Calculated properties

Formula; Symmetry; Functional; Remark; ΔHf [eV/atom]; experiment
orthorhombic TlTaF₈; Amm2; WC; -; -2.67; -
tetragonal Ag₈Pb; I4/mmm; HSE06 hybrid DFT; -; 0.02; -
triclinic CH₂N₄; P1; SevenNet-0 (machine-learned potential); doubtful: it includes the strain energy of another functional's geometry; 0.09; formation enthalpy 0.3494 eV/atom (quoted from the NIST WebBook)
tetragonal BaLa₅S₈; I-4; r2SCAN meta-GGA; -; -2.50; -
monoclinic HfSn₂Se₆; C2/m; PET-OMat-S (machine-learned potential); doubtful: it includes the strain energy of another functional's geometry; -0.63; -
triclinic K₂SnHfSe₄; P-1; r2SCAN meta-GGA; -; -1.14; -
wolframite-type InTaO₄; -; SevenNet-l3i5+D3(BJ) (machine-learned potential); -; -2.40; -
rhombohedral Au₃InSn₃; R-3; rev-vdW-DF2; doubtful: it includes the strain energy of another functional's geometry; -0.10; -
trigonal GeSi₂; P3m1; DFT (PBEsol); -; 0.01; -
tetragonal Co₃Rh₅; P4/mmm; DFT-LDA; doubtful: it includes the strain energy of another functional's geometry; 0.08; -
orthorhombic LuFeSi; Cmcm; r2SCAN meta-GGA; doubtful: it relaxed to a cell whose proportions differ from the given one's by over 8%; -0.50; -
rhombohedral BaHfS₃; R-3; revTPSS; -; -1.86; -
cubic Hf₃Al; Pm-3n; AM05; -; -0.16; -
tetragonal LuYIn₆; P4/mmm; LAK; doubtful: it includes the strain energy of another functional's geometry; -0.41; -
MgHg5Se6; R32; r2SCAN meta-GGA; -; -0.35; -
monoclinic Ba₄PtAu; C2/m; BEEF-vdW; -; -0.64; -
monoclinic Zn₃Sn₃Se₂Te₄; C2/m; TM; doubtful: it includes the strain energy of another functional's geometry; -0.27; -
tetragonal BeCd₄Te₅; I-4; PET-MAD-S 1.6 (machine-learned potential); -; -0.56; -
cubic PdPt₃Ga₈; Pm-3m; DFT (PBEsol); -; -0.55; -
HfRh6Sn; P4/mmm; PET-OMat-S (machine-learned potential); -; -0.50; -
orthorhombic Mo₂Co₅Ru; Amm2; SevenNet-l3i5 (machine-learned potential); -; -0.07; -
cubic Mn₂IrIn; F-43m; RPA@PBEsol; doubtful: it includes the strain energy of another functional's geometry; -0.15; -
triclinic Ta₃NbSn₂O₁₂; P1; r2SCAN meta-GGA; doubtful: it includes the strain energy of another functional's geometry; -2.74; -
Na4IrS4; C2/m; HSE06 hybrid DFT; not the ground state; -0.73; -
monoclinic Mg₄Zn₃CdTe₈; C2; r2SCAN meta-GGA; -; -0.80; -
monoclinic GaAlBP₃; Cm; HSE06 hybrid DFT; -; -0.42; -
Cu3Co4Ag; Cm; PET-OMat-S (machine-learned potential); -; 0.15; -
rhombohedral SbRhF₆; R-3; MS-PBEl; -; -1.80; -
cubic Mg₂CdH₆; Fm-3m; DFT (PBEsol); -; 0.31; -
orthorhombic Ag₃AuIn₈; Ibam; BEEF-vdW; doubtful: it includes the strain energy of another functional's geometry; -0.02; -
HgZn6S7; R3m; HSE06 hybrid DFT; -; -0.83; -
tetragonal MgZrNi₂; P4₂/mmc; HSE06 hybrid DFT; doubtful: it includes the strain energy of another functional's geometry; -0.27; -